DFT results

Formula	Symmetry	System	Theory	Remark	Volume per atom [A^3/atom]	experiment
Li$_2$TlAsI$_6$	R$\bar{3}$, #148	-	GGA-PBEsol	-	35.8	-
CsZnInF$_6$	P312, #149	-	SCAN+rVV10	-	18.7	-
TiIrAs	P$\bar{6}$2m, #189	-	PET-OMat-S (machine-learned potential)	-	15.6	-
Sc$_4$ZrCu	P4/mmm, #123	-	SevenNet-l3i5 (machine-learned potential)	-	22.1	-
Ta2MoN3	R32	-	r²SCAN	-	10.5	-
BaLuPd$_2$P$_2$	P$\bar{3}$m1, #164	-	r²SCAN	-	21.0	-
TaNi$_2$In	Fm$\bar{3}$m, #225	-	r²SCAN	-	14.4	-
Cd$_3$Zn$_2$STe$_4$	Imm2, #44	-	PET-OMAD-S (machine-learned potential)	-	29.7	-
Na2ZnSiS2Se2	Fmm2	-	PET-OMAD-S (machine-learned potential)	-	24.0	-
Ca$_2$AlGaSb$_2$O$_{10}$	C2, #5	-	MACE-MPA-0 (machine-learned potential)	-	13.1	-
K2CdSiS4	I-42m	-	r²SCAN	-	24.2	-
dehydroxylated pyrophyllite (Al$_2$Si$_4$O$_{11}$)	P$\bar{1}$, #2	+1.5% biaxial strain in the (001) plane	SevenNet-0+D3(BJ) (machine-learned potential)	-	13.5	unstrained Al2Si4O11 (P-1): volume = 13.02 Å³/atom (diffraction)
KHBr$_2$	P6$_3$/mmc, #194	-	GGA-PBEsol	-	35.8	-
Mn2Pt3	I4/mmm	-	HSE	not the ground state	15.3	-
ordered LiCl$_{0.5}$I$_{0.5}$	I$\bar{4}$2d, #122	+3% biaxial strain in the (001) plane	vdW-DF3-opt1	-	25.7	-
Ta2V3Nb	R-3m	-	revTPSS	-	15.6	-
LiAg3I4	I-42m	+3% biaxial strain in the (001) plane	GGA-PBEsol	-	33.4	-
zinc metasilicate	C2/m, #12	-	PET-OMat-S (machine-learned potential)	-	9.8	ZnSiO3 (C2/c): volume = 11.05 Å³/atom (diffraction)
Pb$_2$Sn$_2$Se$_3$Te	Cm, #8	-	r²SCAN	-	29.9	-
RuIr3	I4/mmm	-	r²SCAN	-	14.0	-
Na3Hg2In3Te8	P-4	-	HSE	-	37.6	-
Al$_4$GeHfO$_{10}$	Amm2, #38	-	PET-MAD-S 1.6 (machine-learned potential)	-	10.5	-
Mg$_2$AgGaTe$_4$	I$\bar{4}$2m, #121	-	r²SCAN	-	32.3	-
Sr2Zn3Al	Cm	-	HSE	-	24.9	-